1. H<sub>2</sub>Cd<sub>2</sub>O<sub>3</sub>, isolated sheet: HISS calculated widest gap in the density of states around E<sub>F</sub> 3.283 eV, calculated E<sub>LUMO</sub> − E<sub>HOMO</sub> 3.283 eV
2. Pb5Sn2Se7 (P-1), neutral Se vacancy (next to 5 Pb and 1 Sn), 28-atom cell: HSE06 hybrid DFT calculated widest gap in the density of states around E<sub>F</sub> 0.226 eV, calculated E<sub>LUMO</sub> − E<sub>HOMO</sub> 0.226 eV
3. Ag<sub>2</sub>CO<sub>3</sub> (P-6), Si at the C position (site 1 of 3), 1 of 6 replaced: r2SCAN meta-GGA calculated widest gap in the density of states around E<sub>F</sub> 0.490 eV, calculated E<sub>LUMO</sub> − E<sub>HOMO</sub> 0.490 eV [observed: undoped Ag2CO3 (monoclinic, P21/m): band gap = 2.5 eV]
4. monoclinic Gd<sub>2</sub>O<sub>3</sub> (C2/m), Eu at the Gd position (site 2 of 3), 1 of 12 replaced: HSE06 hybrid DFT (remark: doubtful) calculated widest gap in the density of states around E<sub>F</sub> 3.359 eV [observed: Gd2O3 (C2/m): optical gap = 5.1 eV (roughly, at an unstated temperature, by electron energy-loss spectroscopy, on a thinned polycrystal)]